Mn₂FeH₅ (space group I4mm) | DFT-r2SCAN | volume: 7 Å³ per atom
HgPt(CN)₂ (space group Immm) | r2SCAN+D4 | volume: 15 Å³ per atom
U₃B₂N₂ (space group R3̄m) | DFT-r2SCAN | volume: 13 Å³ per atom
Mg6Sn2Ge (space group P-3m1) | DFT-r2SCAN | volume: 24 Å³ per atom
K₂Ni₃S₄ (space group Fddd) | DFT-r2SCAN | volume: 21 Å³ per atom [experiment: volume 20.80 Å³/atom (diffraction)]
U₄O₇ (space group P4̄3m) | DFT-r2SCAN | volume: 15 Å³ per atom
NiNbF₆ (space group P1̄) | r2SCAN+U | volume: 13 Å³ per atom
Ca₃C₄N₂ (space group P1) | DFT-r2SCAN | volume: 14 Å³ per atom
ReIrGa₂Al₂ (space group F222) | DFT-r2SCAN | volume: 14 Å³ per atom
CsLuS₂ (space group R3̄m) | DFT-PBE | volume: 28 Å³ per atom
HfCo₂Si₂ (space group I4/mmm) | DFT-r2SCAN | volume: 13 Å³ per atom
YAcCl₆ (space group P3̄) | r2SCAN+rVV10 | volume: 26 Å³ per atom
lutetium tellurate (Lu₂TeO₆) (space group P3̄1c) | DFT-HSE06 | volume: 13 Å³ per atom
Y₂CuCoO₆ (space group R3̄) | r2SCAN+rVV10 | volume: 10 Å³ per atom
alpha-NaFeO2-type SrHfN₂ | DFT-r2SCAN | volume: 14 Å³ per atom
Na2LaBiS4 (space group I-4m2) | r2SCAN+rVV10 | volume: 24 Å³ per atom
Sr2FeOsO6 (space group I4/m) | r2SCAN+U | volume: 12 Å³ per atom
Mg₅Au₅Sn₇ (space group P3m1) | DFT-r2SCAN | volume: 24 Å³ per atom
CaNiGa₂ (space group Cmcm) | DFT-r2SCAN | volume: 18 Å³ per atom [experiment: volume 18.29 Å³/atom (293 K, diffraction)]
KHgAs (space group P4/nmm) | DFT-r2SCAN | volume: 28 Å³ per atom [experiment: KHgAs (P63/mmc): volume 29.24 Å³/atom (diffraction)]
hafnium oxide (HfO₂) (space group C2/m) | DFT-r2SCAN | volume: 17 Å³ per atom [experiment: HfO2 (P21/c): volume 11.53 Å³/atom (diffraction)]
ordered In₀.₅Al₀.₅S (space group I4/mcm) | r2SCAN+rVV10 | volume: 22 Å³ per atom
BeB₂O₄ (space group P2₁/m) | DFT-PBE | volume: 7 Å³ per atom
KAlSbCl₇ (space group R3) | DFT-PBE | volume: 37 Å³ per atom